First-principles data

With HSE06, we obtain for tetragonal Co2Fe2NiPt in P4/mmm a DOS near E_F (about ±0.2 eV) of 0.284 states/eV per atom, a spin polarisation near the Fermi level of -22.28 %, a modulus of rigidity (Hill average) of 90.09 GPa, a Hill-averaged Young's modulus of 231.5 GPa, an elastic tensor component C11 of 252.3 GPa and an elastic tensor component C12 of 129.2 GPa.
Calculations on tetragonal O4SnZr in I-4m2 (biaxially strained by +1.6% in the (001) plane) with PET-OMat-S (machine-learned potential) yield an average volume per atom of 14.7 Å³/atom.
Calculations on L12 AgPt3 (+1% strain applied along the [110] axis) with PBEsol (remark: without LO-TO splitting) yield a top zone-centre optical mode of 206 cm-1.
Calculations on tetragonal InOSe2Y in P4/nmm with r2SCAN yield a heat of formation of -2.02 eV per atom.
With PET-OMat-S (machine-learned potential), we obtain for hexagonal CsMgCl3 in P63/mmc an average volume per atom of 30.2 Å³/atom.
With r2SCAN, we obtain for tetragonal Ag2BaSn2 in I4/mmm (biaxially strained by +0.75% in the (100) plane) a wavenumber of the lowest-lying optical phonon at the Brillouin zone centre (negative if imaginary) of 12.75 cm-1.
Calculations on rhombohedral HgRb4Sb2 in R-3m with PET-OMAD-S+D3(BJ) (machine-learned potential) yield a heat of formation of -0.41 eV per atom.
With r2SCAN, we obtain for hexagonal AgCuZn2 in P63/mmc a density of 8.408 g/cm³, a mean nearest-neighbor separation of 2.548 Å, an a-axis lattice constant of 4.165 Å, a unit-cell edge length c of 7.945 Å and an average nearest-neighbor distance at the 8-coordinate Ag site of 2.717 Å.
Calculations on HfGeS4 in I41/a with PBEsol yield a modulus of rigidity (Hill average) of 40.61 GPa, a Hill-averaged Young's modulus of 107.6 GPa, an elastic tensor component C11 of 178.0 GPa, an elastic tensor component C12 of 75.20 GPa, an elastic tensor component C13 of 63.51 GPa and an elastic tensor component C33 of 163.2 GPa.
With PBEsol, we obtain for orthorhombic lanthanum copper oxysulfide (LaCuOS) in Cmme an average volume per atom of 17.6 Å³/atom. As measured, LaCuOS (P4/nmm) has a volume of 17.00 Å³/atom (diffraction).
Calculations on cubic CdCuSb in F-43m with PBEsol yield an intrinsic resistivity at 300 K of 12.7 uOhm cm.
Calculations on trigonal Al2C3Ta in P-3m1 with PBEsol yield a heat of formation of 0.05 eV per atom.
Calculations on tetragonal BaGe2PtSn in I4mm with r2SCAN+SOC yield an average volume per atom of 23.4 Å³/atom.
Calculations on orthorhombic Ge2HfO8Sn in Imm2 with r2SCAN (remark: doubtful: two programs disagree under PBEsol) yield an isotropic average of the lattice thermal conductivity tensor at 300 K of 9.110 W/(m·K) and an average κ_L at 300 K (isotopically pure) of 9.212 W/(m·K).
Calculations on tetragonal ordered Rb0.5K0.5NaSe0.25S0.75 in I4mm with PBEsol yield an ε_∞ (isotropic average) of 3.725, an orientationally averaged refractive index in the long-wavelength limit of 1.930 and an extraordinary minus ordinary refractive index of 0.001.
Calculations on zinc-blende ZnSe (-0.5% strain applied along the [110] axis) with HSE06 yield a theoretical direct gap E_g,dir of 2.424 eV. Measurements on unstrained ZnSe (zincblende, F-43m) find a band gap of 2.7 eV (298 K).